Calculated properties

crystal  space group  case  experimental value  functional  mean atomic volume [Å³ per atom]
LaYTa$_2$O$_8$  C2, no. 5  -1% biaxial strain in the (001) plane  -  MACE-MPA-0 (machine-learned potential)  13.2
RuCo$_3$GeSi$_3$  R3, no. 146  -  -  PET-OMat-S (machine-learned potential)  11.9
Hf2SnSe3Te3  P3m1  -  -  r2SCAN+D3(BJ)  28.7
TiTaCo$_2$Al$_4$  Pmm2, no. 25  -0.75% biaxial strain in the (010) plane  -  DFT-PBEsol  13.8
Mg$_4$PtPd$_2$Ag  R$\bar{3}$m, no. 166  -  -  vdW-DF3-opt2  16.2
Be₂AlGaSi₂P₆  P1  -  -  hybrid DFT (HSE06)  17.7
CsPo  Pbam, no. 55  +2% biaxial strain in the (001) plane  -  DFT (r2SCAN)  49.9
BaCr$_2$O$_5$  Pmmn, no. 59  +4.5% uniaxial strain along [001]  -  DFT (r2SCAN)  14.4
Y$_2$O  P$\bar{3}$m1, no. 164  -  -  DFT (r2SCAN)  20.6
CaRhO6Br  P312  +2.4% biaxial strain in the (0001) plane  -  DFT-PBEsol  12.8
VWO$_2$  R$\bar{3}$m, no. 166  -  -  SOGGA  10.4
C$_{18}$H$_{12}$N$_4$  P$\bar{1}$, no. 2  -  volume 11.19 Å³/atom (295 K, diffraction)  r2SCAN+D3(BJ)-ATM  10.6
PbHgTe$_2$  C2/m, no. 12  R-3m order  -  DFT-PBEsol  30.0
TaCoAg$_2$Al$_4$  P4/mmm, no. 123  -  -  MACE-MPA-0 (machine-learned potential)  15.4
B$_2$Br$_3$I$_3$  Pm, no. 6  at 4 GPa  -  MACE-MPA-0+D3(BJ) (machine-learned potential)  28.8
PdO$_2$F  C222$_1$, no. 20  -  -  r2SCAN+SOC  11.5